First-principles data

GeBiSbSe4, sheet | DFT (PBE) (remark: doubtful: the gap is so narrow that the bands may be crossed or inverted) | calculated lowest direct band-gap energy E<sub>dir</sub>: 0.425 eV
BaB<sub>6</sub> (barium boride) (No. 221), (111) in-plane biaxial strain of -1.5% | revPBE+D3(BJ) | wavenumber of the lowest-lying optical phonon at the Brillouin zone centre (negative if imaginary): 192.6 cm-1
rubidium magnesium scandium arsenide (RbMg<sub>4</sub>ScAs<sub>4</sub>) (No. 10), (001) in-plane biaxial strain of +2% | DFT (PBE) | directional harmonic mean hole mass ⟨1/m<sub>h</sub>*⟩⁻¹: 0.227 mₑ
alpha-cristobalite SiO2 (P41212), +2% biaxial strain in the (100) plane, other dimensions held | DFT (PBEsol) | mean electronic dielectric constant ε<sub>∞</sub>: 2.205 [experiment: unstrained SiO2 (P41212): electronic permittivity 2.21 (in the basal plane)]
W<sub>2</sub>Si<sub>3</sub>C<sub>5</sub> (No. 119) | DFT (PBEsol) | average volume per atom: 11.4 Å3/atom
moschelite (dimercury diiodide) | rev-vdW-DF2 | average volume per atom: 36.0 Å3/atom [experiment: volume 34.92 Å³/atom (150 K, diffraction)]
β-trisilicon tetranitride, uniaxial [11-20] strain of +2.4% | DFT (PBEsol) | average volume per atom: 10.6 Å3/atom [experiment: unstrained Si3N4 (P63/m): volume 10.39 Å³/atom (150 K, diffraction)]
yttrium gallium nitride (YGaN<sub>2</sub>) (No. 115) | GW (G0W0 from PBE) | calculated lowest direct band-gap energy E<sub>dir</sub>: 2.331 eV